At the PET-OMat-S (machine-learned potential) level, tetragonal CuRu (P4/mmm) (remark: doubtful: the cell and its end members may not have kept one structure) shows an alloy formation energy referenced to the Fm-3m phases of copper and ruthenium of 336.5 meV atom⁻¹.
At the DFT-PBE level, tetragonal La<sub>4</sub>Ru<sub>2</sub>MnFeSi<sub>4</sub> (I-42m) shows a density of electronic states g(E) within roughly 0.4 eV on either side of the Fermi level of 0.830 states/eV per atom, a spin polarisation near the Fermi level of -21.77 %, a highest spin moment of any atom of 2.289 μ_B and an excess enthalpy over a mechanical mixture of P-4m2 La<sub>2</sub>RuFeSi<sub>2</sub> and P-4m2 La<sub>2</sub>RuMnSi<sub>2</sub> of 3.435 meV atom⁻¹.
At the MACE-MPA-0 (machine-learned potential) level, the (001) surface of Ni3Sn4 (C2/m) (5.0 Å film) shows a surface energy of 0.80 J/m2.
According to AM05, a (11-20)-oriented rhombohedral LiVO<sub>2</sub> surface (R-3m) (d<sub>slab</sub> = 5.5 Å) has a theoretical band gap E<sub>g</sub> of 0.00 eV.
At the DFT-PBE level, the (010) surface of FeCo2Pt3 (C2/m) (3.8 Å film) shows a vacuum work function of 5.06 eV.
According to rigid-ion Morse (force field), monoclinic Sn<sub>2</sub>GeSiO<sub>8</sub> (P2/m) has a bulk elastic modulus of 253 GPa.
At the PW91 level, the Pb<sub>In</sub> defect in zinc-blende indium nitride (on 1 of 16 sublattice sites) (remark: doubtful: it includes the strain energy of another functional's geometry) shows a substitution energy of 1.49 eV.
According to vdW-DF, a sheet of α-AgF2 (Pbca) (1 layer) has an energy of cleavage of 0.58 J/m2.
At the DFT-PBEsol level, a neutral Si vacancy (next to 4 Nb and 2 Pt) in NbPt2Si3 (Pmc21) (24-atom cell) shows a density of electronic states g(E) within roughly 0.4 eV on either side of the Fermi level of 0.445 states/eV per atom.
At the DFT (LDA) level, a (100)-oriented beta-gallium oxide surface (d<sub>slab</sub> = 12.1 Å) shows a conduction band minimum below the vacuum level of 5.50 eV. Experimentally, it has an electron affinity of 4 eV (single crystal, (100) face, photoemission spectroscopy).
At the HSE06@PBE level, hexagonal BaAlBO<sub>3</sub>F<sub>2</sub> (P-62c) shows a theoretical largest energy gap near the Fermi level of 8.291 eV and a theoretical E<sub>LUMO</sub> − E<sub>HOMO</sub> of 8.291 eV. In experiments on it, the optical gap is 7.52 eV (UV absorption edge).
At the DFT-PBE level, an atomically thin sheet of Si<sub>2</sub>Ge<sub>2</sub>H (Cl substitution at the outermost H sites) shows a conduction band minimum below the vacuum level of 5.24 eV.
At the PBE+D3(BJ) level, the (101) surface of CuO (P42/mmc) (10.1 Å film) shows a vacuum work function of 5.46 eV. In experiments on CuO (C2/c), the work function is 5.34 eV (photoemission).
According to revPBE+D3(BJ), a (11-20)-oriented trigonal In<sub>2</sub>AsSb surface (P3m1) (d<sub>slab</sub> = 6.8 Å) (remark: doubtful: it includes the strain energy of another functional's geometry) has a surface energy of 0.59 J/m2.
At the DFT-r2SCAN level, monoclinic PdP<sub>2</sub> (palladium diphosphide) (C2/c) shows a heat of formation of -0.50 eV/atom.
According to vdW-DF, the (11-20) surface of HfZrCN (R3m) (9.8 Å film) has a vacuum work function of 2.93 eV.
At the WC level, a sheet of Hf2TiS6 (C2/m) (1 layer) (remark: doubtful: it includes the strain energy of another functional's geometry) shows a heat of formation of -1.51 eV/atom.
According to DFT-PBEsol, the (0001) surface of trigonal Te (P3221) (11.9 Å film) has an ionization energy of 5.26 eV. Measurements on Te (P3121) find an ionisation energy of 4.9 eV (photoemission threshold).
At the DFT-PBE level, a (0001) film of In (about 14 Å thick) shows a theoretical band gap E<sub>g</sub> of 0.00 eV.
According to DFT-PBEsol, F substituting for O (next to 3 In and 1 Mg) in MgCdIn4O8 (F-43m) (6.25% F) has a theoretical largest energy gap near the Fermi level of 1.095 eV and a theoretical E<sub>LUMO</sub> − E<sub>HOMO</sub> of 0.000 eV.
At the PBE+D3(BJ) level, a (111)-oriented cubic LaIn<sub>3</sub> surface (Pm-3m) (d<sub>slab</sub> = 13.9 Å) (remark: doubtful: it includes the strain energy of another functional's geometry) shows a surface energy of 0.96 J/m2.
At the SCAN level, Zr substituting for Hf in Hf2Ti3CN4 (R-3m) (25% Zr) shows a density of electronic states g(E) within roughly 0.4 eV on either side of the Fermi level of 0.362 states/eV per atom.
At the DFT-PBEsol level, a slab cut parallel to the (110) plane of BeOs<sub>2</sub>Si (thickness ≈ 8 Å, indices referred to the ordered cell, Cd substituted for the outermost Be) shows a mean NN distance of 2.473 angstrom, a distance between the outermost atomic planes of 8.227 angstrom and a distance from a substituent to the closest unsubstituted atom of the slab of 2.765 angstrom.
At the PBE+D3(BJ) level, 3R-MoSSe shows a heat of formation of -0.85 eV/atom.
According to DFT-PBEsol, the (110) surface of MnFeCo2 (P4mm) (5.1 Å film) has a net spin moment of 2.35 Bohr magnetons per atom.
At the DFT-PBEsol level, the neutral Vac<sub>Li</sub> defect (site 2 of 2) in hexagonal LiO (lithium peroxide) (P-62m) (lithium-rich, 36 atoms/cell) shows an energy of formation of 3.25 eV.
According to DFT-PBEsol, a slab cut parallel to the (110) plane of IrAl (≈11 Å thick, Al → W substitution at the outermost Al sites) has a mean NN distance of 2.577 angstrom, a distance between the outermost atomic planes of 8.821 angstrom and a distance from a substituent to the closest unsubstituted atom of the slab of 2.597 angstrom.
At the DFT-PBE level, a neutral O interstitial in Si7C (Amm2) (32-atom cell, Si-rich) shows an energy of formation of -2.97 eV.
According to DFT-PBE, a (11-20)-oriented trigonal TaWN<sub>2</sub> surface (P3m1) (d<sub>slab</sub> = 9.2 Å) has a vacuum work function of 3.70 eV.
According to DFT-PBE, tetragonal Ti<sub>5</sub>Te<sub>4</sub> (I4/m) has a theoretical band gap E<sub>g</sub> of 0.00 eV.
At the DFT (LDA) level, a (11-20)-oriented hexagonal SrAlGe surface (P-6m2) (d<sub>slab</sub> = 6.5 Å) shows a vacuum work function of 3.77 eV.
At the DFT-PBEsol level, trigonal AuInTe<sub>2</sub> (P3m1) shows an average volume per atom of 32.8 A^3/atom.